Computed values

| Crystal | Space group | System | experimental value | Method | Remark | Result |
|---|---|---|---|---|---|---|
| NbMoSi4 | C2/m | - | - | HSE | - | energy of formation -0.51 eV per atom |
| H5NBr2 | Imm2 | - | - | DD-r²SCANH | - | theoretical smallest direct gap 7.528 eV |
| Na2Ni3Se4 | Fmmm | - | - | HSE | - | theoretical band gap 1.14 eV |
| Ag2MnSbS4 | I-42m | - | - | HSE | - | theoretical band gap 0.00 eV |
| CaZnGa6 | P4/mmm | - | - | r²SCAN | - | density of states within about 0.2 eV of the Fermi level 0.302 states/eV per atom |
| V3C2Si | P63/mmc | - | - | PET-MAD-S 1.6 (machine-learned potential) | - | elastic constant C44 154.5 GPa; Poisson's ratio (Hill average) 0.231; longitudinal speed of sound in a polycrystal 8.602 km/s; transverse speed of sound in a polycrystal 5.090 km/s; elastic Debye temperature 766.9 K |
| V2CP MAX phase | P63/mmc | - | - | GGA-PBEsol | - | resistivity at 300 K 18.9 μΩ cm |
| AlSb | F-43m | +0.8% biaxial strain in the (110) plane | unstrained AlSb (F-43m): volume = 28.86 Å³/atom (diffraction) | r²SCAN | - | volume 29.9 Å³ per atom |
| WRu3 | Pmmn | - | - | HISS+SOC | - | theoretical band gap 0.00 eV |
| CsIrS2 | R3m | - | - | DFT-LDA | - | theoretical smallest direct gap 1.277 eV |
| Pb3MgSnS5 | R3m | - | - | DFT-LDA | doubtful: it includes the strain energy of another functional's geometry | energy of formation -0.74 eV per atom |
| BaAlIn3 | I4mm | - | - | GGA-PBEsol | - | energy of formation -0.36 eV per atom |